Q: What does r²SCAN give for La₃Cu₂In₇ intermetallic (No. 65)?
A: The mean atomic volume is 25.4 Å3/atom.

Q: What does r²SCAN give for Y3Zn4Al2 (C2/m)?
A: The mean atomic volume is 20.4 Å3/atom.

When Pd15P2 (R-3) is measured, the volume is 14.65 Å³/atom (diffraction).
Q: What does r²SCAN give for Pd15P2 (R-3)?
A: The mean atomic volume is 14.9 Å3/atom.

Q: What does r2SCAN+rVV10 give for BaSrMgSbAs (No. 36)?
A: The mean atomic volume is 33.2 Å3/atom.

Task: estimate the r2SCAN+rVV10 result for La2RhBi4 (P-4m2).
Answer: mean atomic volume 30.1 Å3/atom

Measurements on GeTe (Fm-3m) find a volume of 27.16 Å³/atom (diffraction).
Q: What does r2SCAN+rVV10 give for GeTe (germanium(II) telluride) (No. 63)?
A: The mean atomic volume is 27.6 Å3/atom.

Task: estimate the r2SCAN+rVV10 result for C11H16ClN3O6S2 (P-1).
Answer: mean atomic volume 9.7 Å3/atom

Task: estimate the r²SCAN result for NiRuIr₂ intermetallic (No. 47).
Answer: mean atomic volume 13.2 Å3/atom

Task: estimate the r2SCAN+rVV10 result for Ce₄B₄At₅ (No. 12).
Answer: mean atomic volume 32.0 Å3/atom

Task: estimate the r²SCAN result for Ba₆Zn₅Ga intermetallic (No. 65).
Answer: mean atomic volume 33.9 Å3/atom

Task: estimate the r²SCAN result for Sc₄PdCu₂Al intermetallic (No. 166).
Answer: mean atomic volume 17.9 Å3/atom

Q: What does r²SCAN give for Mg₉InSn₂ intermetallic (No. 123)?
A: The mean atomic volume is 22.1 Å3/atom.

Q: What does r²SCAN give for Ta₄Ir₅Zn intermetallic (No. 123)?
A: The mean atomic volume is 15.4 Å3/atom.

Q: What does r²SCAN give for La₄Ir intermetallic (No. 141)?
A: The mean atomic volume is 35.3 Å3/atom.

Q: What does r²SCAN give for the calcium silver germanide Ca₃Ag₂Ge₂ (No. 57)?
A: The mean atomic volume is 23.5 Å3/atom.

Q: What does r²SCAN give for Cu3In (P63/mmc)?
A: The mean atomic volume is 13.8 Å3/atom.

Task: estimate the r2SCAN+rVV10 result for the radium lutetium copper selenide RaLuCuSe₃ (No. 63).
Answer: mean atomic volume 25.6 Å3/atom

Q: What does r2SCAN+rVV10 give for C₁₈H₉Cl₃N₆O₃ (No. 2)?
A: The mean atomic volume is 11.8 Å3/atom.

Q: What does r²SCAN give for CrRu3 (Imm2)?
A: The mean atomic volume is 13.4 Å3/atom.

Q: What does r2SCAN+rVV10 give for RbAgPuSeS₂ (No. 11)?
A: The mean atomic volume is 27.3 Å3/atom.

Q: What does r2SCAN+rVV10 give for CsAuI₂Br (No. 139)?
A: The mean atomic volume is 38.1 Å3/atom.

Q: What does r2SCAN+rVV10 give for Mg₃(TeO₃)₂Br₂ (No. 12)?
A: The mean atomic volume is 17.7 Å3/atom.

Experimentally, C6H10EuN3O11P2 (C2/c) has a volume of 10.61 Å³/atom (103 K, diffraction).
Q: What does r2SCAN+rVV10 give for C₆H₁₀EuN₃O₁₁P₂ (No. 15)?
A: The mean atomic volume is 10.4 Å3/atom.

Task: estimate the r²SCAN result for CaMgCu intermetallic (No. 63).
Answer: mean atomic volume 22.8 Å3/atom